First-principles data

## HfSnO₄ (Cmmm), +1% (001) biaxial strain, out-of-plane dimension fixed
GW (G₀W₀@PBE) results
calculated energy band gap: 3.7 eV

## BaPt₅ (P6/mmm), -1.5% biaxial strain parallel to (0001)
SevenNet-0 (machine-learned potential) results
V/N: 20 Å3/atom

## NbW₃Se₆Te₂ (Pm), ε_[010] = -1.6%, uniaxial
PBE+D3(BJ) results
V/N: 21 Å3/atom

## CeOSe (F4̄3m)
PBEsol results
harmonic average of the effective mass of holes over crystal directions: 1.193 m_0

## BaSnO₂ (P4mm)
rev-vdW-DF2 results
bulk elastic modulus: 60 GPa

## Nb₄Co₇Ge₆ (Im3̄m), cell parameters taken from Zr₄Co₇Ge₆
PBEsol results
DOS near EF (about ±0.4 eV): 0.892 states/eV per atom
spin polarization near the Fermi level: 12.38 %
largest atomic spin magnetic moment: 0.629 μB

## Bi₆Se₂Te₇ (C2/m)
r2SCAN+D3(BJ) results
formation enthalpy: -0.3 eV per atom

## ordered InSe₀.₅S₀.₅ (P3m1), at a pressure of 1.5 GPa
PBE+D3(BJ) results
V/N: 26 Å3/atom

## ordered AlTe₀.₂₅Se₀.₅S₀.₂₅ (P3m1)
SevenNet-0+D3(BJ) (machine-learned potential) results
remark: without LO-TO splitting
top zone-centre optical mode: 472 1/cm

## La₃Si₇ (Cmmm)
PBE results
remark: doubtful: it includes the strain energy of another functional's geometry
formation enthalpy: -0.3 eV per atom

## B₃NP₂ (Imm2), +2% biaxial strain parallel to (100)
LDA results
harmonic average of the effective mass of holes over crystal directions: 0.299 m_0

## SiO₂ (Pna2₁), +1.6% strain along [001], no Poisson relaxation
MACE-MPA-0 (machine-learned potential) results
remark: without LO-TO splitting
top zone-centre optical mode: 1161 1/cm
measured: unstrained SiO2 (P42/mnm): highest zone-centre phonon = 966.2 cm⁻¹ (Raman)